AlB2P2Sb (No. 156), at 2.5 GPa / PBE / lattice parameter a 3.587 Å / lattice parameter c 8.950 Å / ρ_calc 3.867 g/cm3 / mean nearest-neighbour distance 2.119 Å / smallest first-neighbour distance of phosphorus 1.955 Å / distance from phosphorus to the furthest atom in its first coordination sphere 2.369 Å
ordered W0.75Mo0.25STe (No. 6), +2% uniaxial strain along [010] / r2SCAN+D3(BJ) / lattice parameter a 5.893 Å / cell length b 3.405 Å / lattice parameter c 13.39 Å / ρ_calc 7.950 g/cm3 / mean nearest-neighbour distance 2.550 Å / smallest first-neighbour distance of tellurium 2.698 Å
WMoN2 (Pmm2), -1% biaxial strain in the (010) plane / PBE / lattice parameter a 2.843 Å / cell length b 2.899 Å / lattice parameter c 4.930 Å / ρ_calc 12.58 g/cm3 / mean nearest-neighbour distance 2.174 Å / smallest first-neighbour distance of molybdenum 2.187 Å
Li4Nb3Ti (No. 229), -3% biaxial strain in the (111) plane / PBEsol / lattice parameter a 6.119 Å / ρ_calc 5.148 g/cm3 / mean nearest-neighbour distance 2.616 Å / smallest first-neighbour distance of lithium 2.616 Å / distance from lithium to the furthest atom in its first coordination sphere 2.746 Å / out-of-plane strain normal to (111) 2.449 %
Cu6SeS5 (No. 156), at 1.5 GPa / PBE / lattice parameter a 3.812 Å / lattice parameter c 16.61 Å / ρ_calc 4.929 g/cm3 / mean nearest-neighbour distance 2.231 Å
YbC6 (No. 194), -0.75% biaxial strain in the (0001) plane / PBEsol / lattice parameter a 4.291 Å / lattice parameter c 8.774 Å / ρ_calc 5.817 g/cm3 / mean nearest-neighbour distance 1.600 Å / smallest first-neighbour distance of ytterbium 2.619 Å / distance from ytterbium to the furthest atom in its first coordination sphere 2.619 Å [experiment: unstrained YbC6 (P63/mmc): a = 4.32, c = 9.147 Å (powder)]
Ta2LuYO8 (No. 3), -2.4% biaxial strain in the (010) plane / r2SCAN / lattice parameter a 4.972 Å / cell length b 5.582 Å / lattice parameter c 5.154 Å / ρ_calc 8.802 g/cm3 / mean nearest-neighbour distance 1.958 Å / smallest first-neighbour distance of tantalum 1.865 Å
Sn6CuAu5 (No. 164) / r2SCAN / lattice parameter a 4.325 Å / lattice parameter c 16.44 Å / ρ_calc 10.98 g/cm3 / mean nearest-neighbour distance 2.765 Å / smallest first-neighbour distance of gold 2.583 Å / distance from gold to the furthest atom in its first coordination sphere 2.876 Å
fct PtFe / PBE / lattice parameter a 2.724 Å / lattice parameter c 3.770 Å / ρ_calc 14.90 g/cm3 / mean nearest-neighbour distance 2.695 Å / smallest first-neighbour distance of iron 2.695 Å / distance from iron to the furthest atom in its first coordination sphere 2.724 Å [experiment: a = 2.722, c = 3.7 Å (diffraction); PtFe (tetraferroplatinum, P4/mmm): density = 15.07 g/cm³]
Ga2BaAs2 (No. 14), at 1.5 GPa / PBEsol / lattice parameter a 7.347 Å / cell length b 9.700 Å / lattice parameter c 7.598 Å / ρ_calc 5.798 g/cm3 / mean nearest-neighbour distance 2.644 Å / smallest first-neighbour distance of arsenic 2.498 Å [experiment: Ga2BaAs2 (P21/c): a = 7.495 Å (single crystal, single-crystal X-ray diffraction, on the paper's own axes); Ga2BaAs2 (phase not stated) at ambient pressure: density = 5.53 g/cm³ (200 K, calculated from X-ray cell)]
Pb2Ag5O6 (No. 162) / r2SCAN / lattice parameter a 5.958 Å / lattice parameter c 6.466 Å / ρ_calc 8.768 g/cm3 / mean nearest-neighbour distance 2.169 Å / smallest first-neighbour distance of oxygen 2.120 Å / distance from oxygen to the furthest atom in its first coordination sphere 2.312 Å [experiment: a = 5.932, c = 6.41 Å]
Zn2CaP2 (No. 164), -3% uniaxial strain along [0001] / PBEsol / lattice parameter a 4.010 Å / lattice parameter c 6.531 Å / ρ_calc 4.251 g/cm3 / mean nearest-neighbour distance 2.505 Å / smallest first-neighbour distance of zinc 2.415 Å / distance from zinc to the furthest atom in its first coordination sphere 2.464 Å [experiment: unstrained Zn2CaP2 (trigonal P-3m1 Zintl phase): a = 4.038, c = 6.836 Å (powder X-ray diffraction refinement)]
SnHfS4 (No. 65) / PBE / lattice parameter a 8.558 Å / cell length b 8.712 Å / lattice parameter c 3.764 Å / ρ_calc 5.035 g/cm3 / mean nearest-neighbour distance 2.523 Å / smallest first-neighbour distance of hafnium 2.513 Å
ordered Sn0.5Ge0.5O2 (No. 65) / PBE / lattice parameter a 6.526 Å / cell length b 6.642 Å / lattice parameter c 3.082 Å / ρ_calc 6.347 g/cm3 / mean nearest-neighbour distance 1.951 Å
ordered In0.5Ga0.25Al0.25As (No. 160), -0.75% uniaxial strain along [0001] / LDA / lattice parameter a 4.133 Å / lattice parameter c 40.16 Å / ρ_calc 5.250 g/cm3 / mean nearest-neighbour distance 2.488 Å / smallest first-neighbour distance of aluminum 2.440 Å / distance from aluminum to the furthest atom in its first coordination sphere 2.492 Å
VTaN2 (No. 44), -3% uniaxial strain along [010] / PBE / lattice parameter a 2.892 Å / cell length b 10.80 Å / lattice parameter c 4.967 Å / ρ_calc 11.13 g/cm3 / mean nearest-neighbour distance 2.106 Å / smallest first-neighbour distance of vanadium 2.106 Å
SnVS4 (No. 10) / PBE+D3(BJ) (remark: not the ground state) / lattice parameter a 5.418 Å / cell length b 3.437 Å / lattice parameter c 6.276 Å / ρ_calc 4.234 g/cm3 / mean nearest-neighbour distance 2.411 Å / angle β between the conventional lattice vectors a and c 90.64 °
TaZrCSi (No. 160) / PBE / lattice parameter a 3.226 Å / lattice parameter c 20.13 Å / ρ_calc 8.575 g/cm3 / mean nearest-neighbour distance 2.356 Å / smallest first-neighbour distance of zirconium 2.293 Å / distance from zirconium to the furthest atom in its first coordination sphere 2.293 Å
4H-SnSe2 (No. 186), -3% biaxial strain in the (0001) plane / PBE+D3(BJ) / lattice parameter a 3.724 Å / lattice parameter c 12.34 Å / ρ_calc 6.201 g/cm3 / mean nearest-neighbour distance 2.700 Å / smallest first-neighbour distance of selenium 2.700 Å / distance from selenium to the furthest atom in its first coordination sphere 2.702 Å [experiment: unstrained SnSe2 (trigonal, P-3m1): density = 6.01 g/cm³]
TaNb5As2P4 (Imm2) / PBEsol / lattice parameter a 3.339 Å / cell length b 3.371 Å / lattice parameter c 34.24 Å / ρ_calc 7.922 g/cm3 / mean nearest-neighbour distance 2.530 Å / smallest first-neighbour distance of tantalum 2.522 Å
NiRb2Te2 (No. 71), +2% uniaxial strain along [010] / PBE / lattice parameter a 3.899 Å / cell length b 8.345 Å / lattice parameter c 10.85 Å / ρ_calc 4.561 g/cm3 / mean nearest-neighbour distance 3.012 Å / smallest first-neighbour distance of rubidium 3.686 Å
VMo3S7Se (No. 156), -1.5% biaxial strain in the (0001) plane / rev-vdW-DF2 / lattice parameter a 3.136 Å / lattice parameter c 24.73 Å / ρ_calc 5.064 g/cm3 / mean nearest-neighbour distance 2.396 Å / smallest first-neighbour distance of selenium 2.519 Å / distance from selenium to the furthest atom in its first coordination sphere 2.519 Å
NiCo3RuSi10 (No. 44), +3% biaxial strain in the (001) plane / r2SCAN / lattice parameter a 3.890 Å / cell length b 5.608 Å / lattice parameter c 18.38 Å / ρ_calc 5.115 g/cm3 / mean nearest-neighbour distance 2.319 Å / smallest first-neighbour distance of cobalt 2.299 Å
Al12AgNiRh2 (No. 139), at 2 GPa / PBEsol / lattice parameter a 3.972 Å / lattice parameter c 29.87 Å / ρ_calc 4.904 g/cm3 / mean nearest-neighbour distance 2.654 Å / smallest first-neighbour distance of silver 2.649 Å / distance from silver to the furthest atom in its first coordination sphere 2.809 Å
AlAgAu2 (No. 187), at 0.5 GPa / LDA / lattice parameter a 3.931 Å / lattice parameter c 16.60 Å / ρ_calc 11.86 g/cm3 / mean nearest-neighbour distance 2.635 Å / average Al-site bond length (6 nearest neighbors) 2.643 Å
Sn4SiGe3 (P3m1) / PBE / lattice parameter a 4.350 Å / lattice parameter c 14.30 Å / ρ_calc 5.106 g/cm3 / mean nearest-neighbour distance 2.617 Å
ordered YIn0.5Ga0.5S3 (No. 187) / r2SCAN / lattice parameter a 4.226 Å / lattice parameter c 15.35 Å / ρ_calc 3.881 g/cm3 / mean nearest-neighbour distance 2.531 Å / smallest first-neighbour distance of sulfur 2.394 Å / distance from sulfur to the furthest atom in its first coordination sphere 2.786 Å
ZnCd6STe6 (No. 8), +0.5% biaxial strain in the (100) plane / PBEsol / lattice parameter a 14.79 Å / cell length b 4.501 Å / lattice parameter c 13.49 Å / ρ_calc 5.713 g/cm3 / mean nearest-neighbour distance 2.684 Å / smallest first-neighbour distance of cadmium 2.537 Å
Ni8Hf6Be15 (No. 225) / PBE / lattice parameter a 10.95 Å [experiment: a = 10.99 Å (G phase, Mg6Cu16Si7 type)]
Ba2LaIrO6 (R-3) / PBE / lattice parameter a 6.130 Å / lattice parameter c 14.78 Å / ρ_calc 7.270 g/cm3 / mean nearest-neighbour distance 2.190 Å
ReMoW2S8 (No. 187) / PBE+D3(BJ) / lattice parameter a 3.149 Å / lattice parameter c 24.08 Å / ρ_calc 7.277 g/cm3 / mean nearest-neighbour distance 2.403 Å
LiCr8O13 (R-3) / PBE+U / lattice parameter a 7.817 Å / lattice parameter c 13.87 Å